[DFT (PBE)] tetragonal NaAlH4, -4.5% biaxial strain parallel to (001): lowest optical phonon at the zone centre (negative if imaginary) = 102.2 cm⁻¹, mean electronic relative permittivity = 3.320, long-wavelength refractive index (mean over directions) = 1.822, birefringence (extraordinary less ordinary index) = 0.061
[MACE-MPA-0 (machine-learned potential)] ordered Sn0.5Si0.5O2 in I4_1md, tetragonal: lowest optical phonon at the zone centre (negative if imaginary) = -69.41 cm⁻¹
[PBE+D4] ordered In0.5Ga0.5Se in P-6m2, hexagonal: lowest optical phonon at the zone centre (negative if imaginary) = 32.73 cm⁻¹
[DFT (PBEsol)] LuTaO4 in I-4m2, tetragonal: lowest optical phonon at the zone centre (negative if imaginary) = 39.86 cm⁻¹, mean electronic relative permittivity = 4.558, long-wavelength refractive index (mean over directions) = 2.135, birefringence (extraordinary less ordinary index) = -0.104 [observed: LuTaO4 (M'-type fergusonite, P2/a, P2/c): electronic permittivity = 4.18 (ceramic, 300 K, infrared reflectivity fit)]
[AM05] LaScN2 in P4/mmm, tetragonal, lattice parameters set to LaLuN2 values (remark: doubtful: differences from other cells or methods may come from unequal k-meshes, smearings or other settings): lowest optical phonon at the zone centre (negative if imaginary) = -447.7 cm⁻¹
[SevenNet-0 (machine-learned potential)] Cr2SO9 in Cmmm, orthorhombic: lowest optical phonon at the zone centre (negative if imaginary) = -616.0 cm⁻¹
[DFT (PBE)] MoS2, nanosheet, isotropic in-plane strain of +1.6%: lowest optical phonon at the zone centre (negative if imaginary) = 272.4 cm⁻¹
[WC] ordered Mg0.5Zn0.5O in R3m, rhombohedral, +1.5% biaxial (0001) strain at constant perpendicular cell length: lowest optical phonon at the zone centre (negative if imaginary) = 119.7 cm⁻¹
[DFT (PBEsol)] Y2ScInN4 in P2/m, monoclinic, -0.5% biaxial strain parallel to (010): lowest optical phonon at the zone centre (negative if imaginary) = 107.3 cm⁻¹
[WC] LiSrGaP2 in I-4m2, tetragonal, uniaxially strained by +2% along [110]: lowest optical phonon at the zone centre (negative if imaginary) = 68.96 cm⁻¹
[SevenNet-l3i5 (machine-learned potential)] CoIrNi2Si4 in Pm, monoclinic: lowest optical phonon at the zone centre (negative if imaginary) = 110.5 cm⁻¹
[SevenNet-0+D3(BJ) (machine-learned potential)] HfGeO4 in Pc, monoclinic: lowest optical phonon at the zone centre (negative if imaginary) = 98.14 cm⁻¹
[DFT (PBEsol)] CuPt-ordered In0.5Ga0.5As, +3.6% biaxial (0001) strain at constant perpendicular cell length: lowest optical phonon at the zone centre (negative if imaginary) = 50.48 cm⁻¹
[DFT (PBE)] KSn3P3 in Pnma, orthorhombic: lowest optical phonon at the zone centre (negative if imaginary) = 14.30 cm⁻¹
[rVV10] ReSSe in R3m, rhombohedral: lowest optical phonon at the zone centre (negative if imaginary) = 155.9 cm⁻¹
[DFT (PBEsol)] CaCdGeP2 in P6_3mc, hexagonal, uniaxially strained by -2% along [11-20]: lowest optical phonon at the zone centre (negative if imaginary) = 33.78 cm⁻¹